Computed values

Rb3Bi2ScS6 [C2/m] / r2SCAN+rVV10 / formation energy -1.3 eV atom⁻¹
Pd₃La₄Te₈ [P-4m2] / r2SCAN+rVV10 / shortest Pd–Te bond length 2.70 Å / shortest La–Pd bond length 3.22 Å / shortest Te–Te distance 3.23 Å
MoPd6In [P4/mmm] / r²SCAN / bare plasma frequency ω_pl 2.75 eV / RMS Fermi velocity 3.21 ×10⁵ m/s / ρλ 23.0 ×10⁻¹⁶ Ω m² / smallest principal plasma frequency 1.96 eV / maximum plasma frequency 3.07 eV / product of bulk resistivity and mean free path (ρ_0λ) along the optimal axis 18.2 ×10⁻¹⁶ Ω m²
Sc2I3Cl [C2/m] / r2SCAN+rVV10 / shortest Sc–Cl bond length 2.57 Å / shortest Sc–I bond length 2.90 Å
NbYBa₂O₆ [I4/m] / HSE06 / calculated lowest direct bandgap 4.60 eV / calculated E_g (with SOC) 4.60 eV [experiment: NbYBa2O6 (Fm-3m): band gap = 3.8 eV (powder, diffuse reflectance)]
Rb4BiNp3Te8 [R-3m] / r2SCAN+rVV10 / electron DOS mass m_de 0.96 m0 / 300 K effective density of conduction-band states N_C 2.4e+19 cm^-3 / CB1–CB2 separation within the CBM spin channel 0.02 eV / energy separation to the opposite-spin conduction band minimum 0.03 eV / m_h* 0.78 m0 / m*_DOS,h 1.0 m0
Ca3MgRh [C2/m] / r²SCAN / EFG tensor eigenvalue V_zz for Mg -1.65 ×10²¹ V/m² / electric field gradient asymmetry η at the magnesium nucleus 0.31 / Mg quadrupolar coupling constant C_Q (absolute value) 7.95 MHz / Mg NQR frequency ν_NQR (highest line) 2.34 MHz / EFG tensor eigenvalue V_zz for Rh -4.19 ×10²¹ V/m² / electric field gradient asymmetry η at the rhodium nucleus 0.92
PtRuLa₄ [C2/c] / r²SCAN / shortest La–Ru bond length 2.61 Å / shortest La–Pt bond length 2.92 Å